Computed values

tetragonal As4Cd2GeSn (space group I-42m)
functional: DFT-r2SCAN
V/N: 26.8 Å³ per atom

orthorhombic IrNbSi (space group Pnma)
functional: PET-MAD-S 1.6 (machine-learned potential)
V/N: 14.7 Å³ per atom
experiment: volume = 14.76 Å³/atom (diffraction)

tetragonal FeHf2P2Pd (space group P-4m2)
functional: PET-OMat-S (machine-learned potential)
V/N: 16.7 Å³ per atom

monoclinic AsRuSe (space group P21), +1% isotropic strain within the (001) plane
functional: DFT-HSE06
V/N: 17.6 Å³ per atom

trigonal CMg2NTi4 (space group P-3m1)
functional: rMS-RPBEl
V/N: 15.3 Å³ per atom

tetragonal cadmium selenide (CdSe) (space group P42/mnm)
functional: DFT-PBEsol
V/N: 29.5 Å³ per atom
experiment: CdSe (P63mc): volume = 28.05 Å³/atom (diffraction)

tetragonal NTaV (space group P4/nmm)
functional: DFT-r2SCAN
V/N: 11.6 Å³ per atom

triclinic CHfN2Ti3 (space group P1), uniaxial strain ∥ [100]: -1.6%
functional: DFT-r2SCAN
V/N: 11.6 Å³ per atom

orthorhombic AlCa2Pt2 (space group Immm)
functional: DFT-r2SCAN
V/N: 21.3 Å³ per atom

BaSr2RhO5 (space group Immm)
functional: DFT-r2SCAN
V/N: 15.1 Å³ per atom

orthorhombic Cu2MnS4Sb (space group Fmm2), parallel magnetic moments
functional: DFT-PBEsol
V/N: 19.9 Å³ per atom

WV4C5 (space group P3m1)
functional: rMS-RPBEl
V/N: 10.5 Å³ per atom